DFT results

SevenNet-0 (machine-learned potential) run on LaScFe4 (F-43m) finished: longitudinal wave velocity of the polycrystalline aggregate = 3.940 km s⁻¹, polycrystalline shear wave velocity = 1.607 km s⁻¹, Debye temperature from elastic constants = 214.3 K
PET-OMAD-S (machine-learned potential) run on L12 LuAl₃ (Pm-3m, cubic) finished: longitudinal wave velocity of the polycrystalline aggregate = 4.804 km s⁻¹, polycrystalline shear wave velocity = 3.034 km s⁻¹, Debye temperature from elastic constants = 379.6 K
EAM (force field) run on Fe₅Pt₃ (Im-3m, cubic) finished: longitudinal wave velocity of the polycrystalline aggregate = 4.981 km s⁻¹, polycrystalline shear wave velocity = 2.408 km s⁻¹, Debye temperature from elastic constants = 353.2 K
SevenNet-l3i5 (machine-learned potential) run on L21 Ni₂MgSn finished: longitudinal wave velocity of the polycrystalline aggregate = 4.429 km s⁻¹, polycrystalline shear wave velocity = 1.725 km s⁻¹, Debye temperature from elastic constants = 238.3 K
PET-OMat-S (machine-learned potential) run on Al2Pt (Fm-3m), on the lattice of Al2Cu finished: longitudinal wave velocity of the polycrystalline aggregate = 4.903 km s⁻¹, polycrystalline shear wave velocity = 1.505 km s⁻¹, Debye temperature from elastic constants = 202.5 K
DFT-LDA run on ordered Mg₀.₂₅Zn₀.₇₅Se (Pm-3m, cubic) finished: longitudinal wave velocity of the polycrystalline aggregate = 4.762 km s⁻¹, polycrystalline shear wave velocity = 2.585 km s⁻¹, Debye temperature from elastic constants = 325.8 K
r2SCAN meta-GGA run on CrZrN₂ (P4/mmm, tetragonal) finished: longitudinal wave velocity of the polycrystalline aggregate = 8.242 km s⁻¹, polycrystalline shear wave velocity = 4.873 km s⁻¹, Debye temperature from elastic constants = 724.5 K
PET-OMAD-S (machine-learned potential) run on Ca2La (Fd-3m) finished: longitudinal wave velocity of the polycrystalline aggregate = 6.064 km s⁻¹, polycrystalline shear wave velocity = 4.013 km s⁻¹, Debye temperature from elastic constants = 382.4 K
SevenNet-0 (machine-learned potential) run on Mo (Im-3m) finished: longitudinal wave velocity of the polycrystalline aggregate = 5.219 km s⁻¹, polycrystalline shear wave velocity = 1.262 km s⁻¹, Debye temperature from elastic constants = 170.7 K [observed: longitudinal speed of sound 6475 m/s, or 6.475 km/s (293 K), transverse speed of sound 3350 m/s (298 K), Debye temperature 474 K (from the elastic constants, on a single crystal)]
MACE-MPA-0 (machine-learned potential) run on Mg₄ZrSnO₈ (F-43m, cubic) finished: longitudinal wave velocity of the polycrystalline aggregate = 7.009 km s⁻¹, polycrystalline shear wave velocity = 3.695 km s⁻¹, Debye temperature from elastic constants = 540.8 K
PET-OMAD-S+D3(BJ) (machine-learned potential) run on Li₂NaAs (Fm-3m, cubic) finished: longitudinal wave velocity of the polycrystalline aggregate = 5.179 km s⁻¹, polycrystalline shear wave velocity = 3.227 km s⁻¹, Debye temperature from elastic constants = 429.7 K
revPBE run on rock salt ScN finished: longitudinal wave velocity of the polycrystalline aggregate = 9.664 km s⁻¹, polycrystalline shear wave velocity = 5.985 km s⁻¹, Debye temperature from elastic constants = 865.0 K [observed: Debye temperature 721 K]
DFT (PBEsol) run on Al₃P₂As (Imm2, orthorhombic) finished: longitudinal wave velocity of the polycrystalline aggregate = 7.026 km s⁻¹, polycrystalline shear wave velocity = 3.922 km s⁻¹, Debye temperature from elastic constants = 469.3 K
SevenNet-0 (machine-learned potential) run on KPtIn (F-43m, cubic) finished: longitudinal wave velocity of the polycrystalline aggregate = 3.075 km s⁻¹, polycrystalline shear wave velocity = 1.655 km s⁻¹, Debye temperature from elastic constants = 181.4 K
DFT (PBEsol) run on Au₂O in the cuprite structure finished: longitudinal wave velocity of the polycrystalline aggregate = 3.034 km s⁻¹, polycrystalline shear wave velocity = 0.427 km s⁻¹, Debye temperature from elastic constants = 56.44 K
SevenNet-l3i5 (machine-learned potential) run on spinel ZnIn₂O₄ (Fd-3m, cubic) finished: longitudinal wave velocity of the polycrystalline aggregate = 5.816 km s⁻¹, polycrystalline shear wave velocity = 2.982 km s⁻¹, Debye temperature from elastic constants = 419.9 K